## zinc-blende ZnS [F-43m], +1% (111) biaxial strain, out-of-plane dimension fixed
PBE0@PBE results
calculated band gap: 3.93 eV
experiment: unstrained ZnS (β, F-43m): band gap = 3.6 eV (0 K)

## MnAu4 [I4/m]
LDA results
remark: doubtful: it relaxed to a cell whose proportions differ from the given one's by over 8%
calculated band gap: 0.00 eV

## M'-yttrium tantalate [P2/c], +1% biaxial strain parallel to (100)
PBEsol results
calculated band gap: 3.98 eV
experiment: unstrained YTaO4 (P2/c): band gap = 5.1 eV (powder, absorption edge and luminescence excitation)

## tetragonal HfBaO2S [P4/mmm], pressure: 3 GPa
HSE06@PBE results
calculated band gap: 3.65 eV

## SnGe2S3 [C2/m]
PBEsol results
calculated band gap: 0.00 eV

## NbCr [Cmmm]
PBE results
calculated band gap: 0.00 eV

## Fe2CoNi3B6 [Amm2]
PBE results
calculated band gap: 0.00 eV

## orthorhombic ordered Ga0.2Al0.8As [Imm2], +1% strain applied along the [001] axis
HSE06@PBE results
calculated band gap: 1.99 eV

## orthorhombic TiSnSrBaO6 [Pmmm]
PBE0 results
calculated band gap: 5.02 eV

## tetragonal H4AlNF4 [I4/mcm]
PBE0 results
calculated band gap: 9.61 eV

## wurtzite magnesium oxide
PBE results
calculated band gap: 3.51 eV
experiment: MgO (rock-salt, Fm-3m): band gap = 7.8 eV (approximate)

## chalcopyrite AgGaS2 [I-42d]
PBE results
calculated band gap: 1.09 eV
experiment: band gap = 2.7 eV (300 K, thermal gap)

## orthorhombic Al2InP3 [Imm2], in the InAl2As3 lattice
HSE06@PBE results
calculated band gap: 1.91 eV

## Rb2AgInBr6 [Fm-3m], -2.4% biaxial strain in the (001) plane
PBEsol results
calculated band gap: 0.00 eV

## KLaTi2O6 [I-42m]
PBEsol results
calculated band gap: 1.95 eV

## hexagonal TaZrN2 [P-6m2], pressure: 2 GPa
PBEsol results
calculated band gap: 0.00 eV